Sn7Ge6Pb3 in Pm by r2SCAN+rVV10 → density of states N(E) averaged over approximately EF ± 0.4 eV 0.095 states/eV per atom
4H(a)-tantalum diselenide, -1% equibiaxial strain in (0001) by mBEEF → density of states N(E) averaged over approximately EF ± 0.4 eV 0.630 states/eV per atom
V-Ni-Pd-Pt compound V8NiPd2Pt in C2/m, monoclinic by vdW-DF2 → density of states N(E) averaged over approximately EF ± 0.4 eV 1.186 states/eV per atom, V4NiPd–V4PdPt mixing energy (Cmmm endmembers as reference) 4.083 meV atom⁻¹
Co-Ni-Pt-Cu compound Co4Ni3Pt3Cu2 in I4/mmm, tetragonal by optB88-vdW → density of states N(E) averaged over approximately EF ± 0.4 eV 1.055 states/eV per atom, degree of spin polarisation around EF -51.66 %, highest spin moment of any atom 1.739 Bohr magnetons
Sb2Ga2Al3As7 in R3m, rhombohedral by r2SCAN+D3(BJ) → density of states N(E) averaged over approximately EF ± 0.4 eV 0.304 states/eV per atom
ordered Ta4Al0.5Ga0.5Ge in P422, tetragonal, -2.4% equibiaxial strain in (001) by HISS+SOC → density of states N(E) averaged over approximately EF ± 0.4 eV 0.388 states/eV per atom, energy difference ΔE with respect to the unstrained lattice 28.30 meV atom⁻¹, mean in-plane normal stress in the tension-positive convention -10.93 GPa
ordered Ta0.5Nb0.5PtS3Se in Cm, monoclinic, (001) biaxial strain, ε∥ = -4.5%, ε⊥ = 0 by rMS-RPBEl → density of states N(E) averaged over approximately EF ± 0.4 eV 0.346 states/eV per atom
L10 IrMn, +3.6% shear deformation between [110] and [001] by r2SCAN → density of states N(E) averaged over approximately EF ± 0.4 eV 1.109 states/eV per atom, largest normal-mode wavenumber at the simulation cell's Brillouin-zone center 260.4 cm⁻¹, highest spin moment of any atom 3.435 Bohr magnetons, energy difference ΔE with respect to the unstrained lattice 8.615 meV atom⁻¹, shear stress component 5.564 GPa
VNi2 in I4/mmm by rVV10 → density of states N(E) averaged over approximately EF ± 0.4 eV 0.818 states/eV per atom
Ca10CuAg in I4/mmm by PBEsol → density of states N(E) averaged over approximately EF ± 0.4 eV 1.040 states/eV per atom, shear modulus (VRH average) 11.12 GPa, Young's modulus (Voigt–Reuss–Hill average) 28.59 GPa, largest normal-mode wavenumber at the simulation cell's Brillouin-zone center 185.7 cm⁻¹, Ca5Ag–Ca5Cu mixing energy (P4/mmm endmembers as reference) 2.164 meV atom⁻¹, Poisson's ratio (Voigt–Reuss–Hill average) 0.285
Sc6As2PSe3 in C2/m, monoclinic, +1.2% uniaxial strain parallel to [100] by PBEsol → density of states N(E) averaged over approximately EF ± 0.4 eV 0.396 states/eV per atom, energy difference ΔE with respect to the unstrained lattice 1.248 meV atom⁻¹, uniaxial stress (tension positive) 1.736 GPa
Fe-Ir compound FeIr3 in P4/mmm, tetragonal, +2.25% equibiaxial strain in (001) by vdW-DF-C09 → density of states N(E) averaged over approximately EF ± 0.4 eV 1.095 states/eV per atom, highest spin moment of any atom 2.409 Bohr magnetons
LaY3PSbBi2 in Pm by r2SCAN → density of states N(E) averaged over approximately EF ± 0.4 eV 0.150 states/eV per atom, largest normal-mode wavenumber at the simulation cell's Brillouin-zone center 221.2 cm⁻¹, La4PSbBi2–Y4PSbBi2 mixing energy (P2/m endmembers as reference) 5.827 meV atom⁻¹
Co-Al compound CoAl5 in I4/mcm, tetragonal by WC → density of states N(E) averaged over approximately EF ± 0.4 eV 0.330 states/eV per atom
BaMn2Sb2O in P4/mmm by AM05 → density of states N(E) averaged over approximately EF ± 0.4 eV 0.631 states/eV per atom, highest spin moment of any atom 3.205 Bohr magnetons
Cu4AlGaS6 in Cm, +2.4% biaxial strain in the (001) plane by HISS → density of states N(E) averaged over approximately EF ± 0.4 eV 0.312 states/eV per atom, energy difference ΔE with respect to the unstrained lattice 8.404 meV atom⁻¹, mean in-plane normal stress in the tension-positive convention 3.194 GPa
Sc-Zr-Ru-Cu compound ScZrRuCu in Imm2, orthorhombic by PBEsol → density of states N(E) averaged over approximately EF ± 0.4 eV 0.690 states/eV per atom, largest normal-mode wavenumber at the simulation cell's Brillouin-zone center 259.7 cm⁻¹
HfSi5C4Ge2 in P3m1, trigonal by HSE06 → density of states N(E) averaged over approximately EF ± 0.4 eV 0.179 states/eV per atom
lanthanum scandium nitride (LaSc5N6) in P-3m1, trigonal by optB88-vdW → density of states N(E) averaged over approximately EF ± 0.4 eV 0.079 states/eV per atom
Ta-V-Co compound Ta2VCo in Immm, orthorhombic by HSE06 → density of states N(E) averaged over approximately EF ± 0.4 eV 0.659 states/eV per atom, degree of spin polarisation around EF -45.21 %, highest spin moment of any atom 1.979 Bohr magnetons
Mg6Ti2NbPb3 in C2/m by optB86b-vdW → density of states N(E) averaged over approximately EF ± 0.4 eV 0.713 states/eV per atom
Mg-Cd-In-Bi compound MgCdInBi in Pmmm, orthorhombic by HSE12s → density of states N(E) averaged over approximately EF ± 0.4 eV 0.351 states/eV per atom, largest normal-mode wavenumber at the simulation cell's Brillouin-zone center 176.4 cm⁻¹
Pt-Au-Cu-In compound PtAuCuIn in F222, orthorhombic by HSE06 → density of states N(E) averaged over approximately EF ± 0.4 eV 0.261 states/eV per atom
Y-In-Ag-Zn compound Y6InAgZn4 in I4/mmm, tetragonal by LDA → density of states N(E) averaged over approximately EF ± 0.4 eV 0.891 states/eV per atom
BaCaAgAuBi2 in C2/m by HSE06 → density of states N(E) averaged over approximately EF ± 0.4 eV 0.051 states/eV per atom
V2Pt3Zn in P4/mmm by r2SCAN+SOC → density of states N(E) averaged over approximately EF ± 0.4 eV 0.620 states/eV per atom
Sr2CuAgAl4Si2 in C2, monoclinic by PBEsol (remark: doubtful: it relaxed to a cell whose proportions differ from the given one's by over 8%) → density of states N(E) averaged over approximately EF ± 0.4 eV 0.236 states/eV per atom, shear modulus (VRH average) 50.30 GPa, Young's modulus (Voigt–Reuss–Hill average) 122.7 GPa, largest normal-mode wavenumber at the simulation cell's Brillouin-zone center 385.3 cm⁻¹, SrAgAl2Si–SrCuAl2Si mixing energy (Imm2 endmembers as reference) -1.465 meV atom⁻¹, Poisson's ratio (Voigt–Reuss–Hill average) 0.219
Hf-Zr-Zn-Ga compound HfZrZnGa in F222, orthorhombic by SOGGA → density of states N(E) averaged over approximately EF ± 0.4 eV 0.653 states/eV per atom
yttrium scandium sulfide (YScS2) in P4/mmm, tetragonal by HSE06 → density of states N(E) averaged over approximately EF ± 0.4 eV 0.395 states/eV per atom
Mn-Ru-Sn compound MnRu2Sn in R-3m, rhombohedral, fixed MnRu2Ga cell by r2SCAN → density of states N(E) averaged over approximately EF ± 0.4 eV 0.503 states/eV per atom, largest normal-mode wavenumber at the simulation cell's Brillouin-zone center 293.0 cm⁻¹, highest spin moment of any atom 3.407 Bohr magnetons; vs expt.: unstrained MnRu2Sn (Fm-3m): ordered moment = 3.4 μB (for Mn, 15 K, neutron powder diffraction)
tantalum tin vanadium sulfide (Ta2SnVS8) in Pmm2, orthorhombic by rVV10 → density of states N(E) averaged over approximately EF ± 0.4 eV 0.409 states/eV per atom, degree of spin polarisation around EF -18.55 %, highest spin moment of any atom 1.176 Bohr magnetons
lanthanum bismuth selenide (La6BiSe12) in R-3, rhombohedral by HSE06 → density of states N(E) averaged over approximately EF ± 0.4 eV 0.156 states/eV per atom